Task: estimate the PET-MAD-S 1.6 (machine-learned potential) result for GaIn$_{2}$YN$_{4}$ [P3m1].
Answer: B$_{0}$ 135 GPa

Q: What does DFT (LDA) give for RhCa$_{2}$ [I4/mmm]?
A: The volume is 24.7 Å³/atom.

Task: estimate the DFT-PBEsol result for CdHgS2 [R3m] (at 3 GPa).
Answer: wavenumber of the lowest-lying optical phonon at the Brillouin zone centre (negative if imaginary) 18.39 cm⁻¹

Q: What does DFT-HSE06 give for CdP$_{2}$ (cadmium diphosphide) [Pna2$_{1}$] (-2.4% (001) biaxial strain)?
A: The volume is 22.9 Å³/atom.
As measured, unstrained CdP2 (Pna21) has a volume of 23.07 Å³/atom (diffraction).